wurtzite GaN by CHGNet 0.3.0 (machine-learned potential) -> volume 11.7 Å³ per atom [measured: volume = 11.52 Å³/atom (diffraction)]
V2NbTe6 (vanadium niobium telluride) (C2/m) by r2SCAN+rVV10 -> density of states within about 0.4 eV of the Fermi level 0.468 states/eV per atom
chalcopyrite CuInS2 (I-42d), (110) surface, 7.9 Å film by PBE -> ionization potential 5.10 eV [measured: CuInS2 (I-42d): ionisation energy = 5.05 eV]
In4NPAs2 (R3m), (11-20) surface plane, film thickness 8.1 Å by r2SCAN -> ionization potential 5.33 eV
NaLiBa6N2 (sodium lithium barium nitride) (P-6m2) by PBEsol -> density of states within about 0.4 eV of the Fermi level 0.794 states/eV per atom
Ta-W-Mo compound TaWMo2 (Fm-3m), (110) surface plane, film thickness 9.0 Å by PBE (remark: doubtful: it includes the strain energy of another functional's geometry) -> surface energy 2.89 J/m²
VF4 (vanadium fluoride), two-dimensional structure by RPBE -> largest spin moment on one atom 0.999 μB
Ga3Al3As5Sb (P1), neutral Sb antisite on the Al site (Sb_{Al}) (site 2 of 3), relative to the pure elements, supercell of 24 atoms by revPBE (remark: doubtful: it includes the strain energy of another functional's geometry) -> defect formation energy 2.62 eV
V2MoO8 (vanadium molybdenum oxide), Hf replacing vanadium (Hf_{V}) (site 2 of 2) in a sheet, substitution level 1/6 by PBE -> net spin moment of the cell 1 μB, largest spin moment on one atom 0.708 μB
Ge2Si (P3m1), neutral Si vacancy (V_{Si}) (site 2 of 4), periodic cell with 36 atoms by LDA (remark: doubtful) -> net spin moment of the cell 0.247 μB, largest spin moment on one atom 0.041 μB
Sn3PbS4 (Pm-3m) by WC (remark: doubtful: it includes the strain energy of another functional's geometry) -> energy of mixing from PbS and SnS in the Fm-3m structure 6.288 meV/atom
C54 TiSi2 (Fddd), (001) surface, 10.6 Å film by PBE (remark: doubtful: it includes the strain energy of another functional's geometry) -> surface energy 1.87 J/m²
PbSnSSe (R3m), (11-20) surface plane, film thickness 4.3 Å by PBE -> surface energy 0.13 J/m²
FeB-type TiSi, (001) surface plane, film thickness 5.0 Å by rev-vdW-DF2 -> density of states within about 0.2 eV of the Fermi level 1.239 states/eV per atom
NaBiO2 (sodium bismuth oxide) (C2/c), (001) surface plane, film thickness 4.8 Å by SevenNet-l3i5 (machine-learned potential) -> surface energy 0.24 J/m²
antifluorite K2Te by PBE -> theoretical widest gap near the Fermi level 2.132 eV, theoretical gap between filled and empty levels 2.132 eV
Fe-Co compound Fe2Co (Fmmm), (010) surface plane, film thickness 9.9 Å by PBEsol -> mean distance to the nearest neighbour 2.395 Å, distance between the film's outermost nuclei 7.984 Å, shortest distance between two atoms 2.345 Å
SrCaZrTiO6 (I-4) by r2SCAN+D3(BJ) -> volume 12.4 Å³ per atom
ordered Sn0.5Ge0.5 (Pmma), (001) surface plane, 18.5 Å layer with hydrogen surface passivation by PBE (remark: doubtful: it includes the strain energy of another functional's geometry) -> surface energy relative to the bulk and H2 molecules 0.811 J/m²
HfS3 (hafnium sulfide) (P2_1/m), Ta replacing Hf (Ta_{Hf}), +1.5% biaxial strain in the (001) plane, 1/8 doping by HSE06 -> theoretical widest gap near the Fermi level 1.147 eV, theoretical gap between filled and empty levels 0.522 eV, net spin moment of the cell 0.999 μB, largest spin moment on one atom 0.560 μB [measured: undoped HfS3 (ZrSe3 type, P21/m): optical gap = 1.95 eV (diffuse reflectance spectroscopy)]
In4Ga3AlN8 (indium gallium aluminum nitride) (P3m1), neutral In self-interstitial (In_{i}), relative to the pure elements, supercell of 48 atoms by r2SCAN (remark: doubtful: the cell, or its vacuum, may be too small for this result) -> defect formation energy 5.88 eV
NaLi2Ag2F5 (sodium lithium silver fluoride) (Imm2) by r2SCAN+D3(BJ) (remark: doubtful: it includes the strain energy of another functional's geometry) -> energy of mixing from Na3Ag2F5 and Li3Ag2F5 in the Immm structure 21.19 meV/atom
Lu2TaNbO8 (lutetium tantalum niobium oxide) (P2) by PBEsol -> theoretical band gap 3.53 eV
RbNaHI (P4mm) by PBE+D3(BJ) -> theoretical band gap 3.29 eV
Al3B2P5 (Imm2), (100) surface, 3.6 Å film by PBE -> mean distance to the nearest neighbour 2.060 Å, distance between the film's outermost nuclei 2.931 Å, shortest distance between two atoms 1.874 Å
Si2GeN4 (P2_1/m), neutral N vacancy (V_{N}) (site 4 of 4), periodic cell with 28 atoms by WC -> theoretical widest gap near the Fermi level 1.300 eV, theoretical gap between filled and empty levels 0.000 eV
Mg5Zn2Se7 (magnesium zinc selenide) (Immm) by HSE06 -> theoretical band gap 1.03 eV
MgIr2Si (magnesium iridium silicide) (Fm-3m) by LDA -> density of states within about 0.2 eV of the Fermi level 0.420 states/eV per atom, mean Fermi velocity 3.156 10⁵ m/s
Mo3InSe3 (molybdenum indium selenide) (P6_3/m), (0001) surface plane, film thickness 11.2 Å by PBE (remark: doubtful: it includes the strain energy of another functional's geometry) -> surface energy 0.85 J/m²
Hf4CN3 (Pm-3m), neutral C vacancy (V_{C}), relative to the pure elements, supercell of 32 atoms by r2SCAN -> defect formation energy 2.18 eV
FeCoB2 (I-4m2), (100) surface, 4.4 Å film by MACE-MPA-0 (machine-learned potential) -> surface energy 2.78 J/m²
Ti3Co3Ge2Si (P3), neutral Ge vacancy (next to 6 Co and 3 Ti), 27-atom cell, from the pure elements by PBEsol -> defect formation energy 2.80 eV